First-principles data

## orthorhombic Cu₂NiSn (Pmn2₁, #31)
MACE-MPA-0 (machine-learned potential) results
E_form: -0.1 eV per atom
experiment: Cu2NiSn (alloy, Fm-3m): formation enthalpy = -56.39 kJ/mol (298 K, tin solution drop calorimetry)

## rhombohedral ZrSeTe (R3m, #160), sheet, 3 layers
DFT-PBE results
VBM depth below vacuum: 5.5 eV